Computed values

Compound  Space group  System  Functional  Result  observed
L12 In3Y  -  +1% biaxial strain parallel to (001)  PBEsol  density 7.460 g/cm³; mean distance to the nearest neighbour 3.234 Å; shortest distance from Y to its first shell of neighbours 3.234 Å; longest distance from Y to its first shell of neighbours 3.261 Å; strain normal to the (001) plane -0.627 %  -
HfSnO4  I41/amd  -  r2SCAN  density 7.746 g/cm³; mean distance to the nearest neighbour 1.962 Å; lattice constant a 6.735 Å; lattice constant c 6.828 Å; mean distance from the Sn site to its 4 nearest neighbours 1.937 Å  -
lithium indium diselenide (LiInSe2)  R-3m  -  PBEsol  density 5.502 g/cm³; mean distance to the nearest neighbour 2.758 Å; lattice constant a 3.896 Å; lattice constant c 19.26 Å; mean distance from the Li site to its 6 nearest neighbours 2.775 Å  LiInSe2 (orthorhombic, Pna21): density = 4.47 g/cm³
Zr2CB  P-3m1  -  PBEsol  density 6.334 g/cm³; mean distance to the nearest neighbour 2.368 Å; lattice constant a 3.449 Å; lattice constant c 5.223 Å; mean distance from the B site to its 6 nearest neighbours 2.409 Å  -
rock-salt lanthanum antimonide  -  -  PBEsol  density 6.442 g/cm³; mean distance to the nearest neighbour 3.227 Å; lattice constant a 6.453 Å; mean distance from the Sb site to its 6 nearest neighbours 3.227 Å  a = 6.488 Å (NaCl type)
sodium yttrium selenide NaYSe2  R-3m  -  PBEsol  density 4.494 g/cm³; mean distance to the nearest neighbour 2.885 Å; lattice constant a 4.086 Å; lattice constant c 20.68 Å; mean distance from the Y site to its 6 nearest neighbours 2.846 Å  a = 4.118, c = 20.82 Å (NaFeO2 type)
hexagonal nickel(II) telluride  -  -  PBEsol  density 8.743 g/cm³; mean distance to the nearest neighbour 2.610 Å; lattice constant a 3.974 Å; lattice constant c 5.173 Å; mean distance from the Ni site to its 6 nearest neighbours 2.618 Å  density = 8.47 g/cm³ (imgreite, calculated from X-ray cell), a = 3.965 Å (NiAs type, X-ray powder diffraction)
rock-salt calcium sulfide  Fm-3m  -  PBEsol  density 2.683 g/cm³; mean distance to the nearest neighbour 2.816 Å; lattice constant a 5.632 Å; mean distance from the Ca site to its 6 nearest neighbours 2.816 Å  density = 2.58 g/cm³ (oldhamite, 298 K), a = 5.695 Å (powder, 298 K)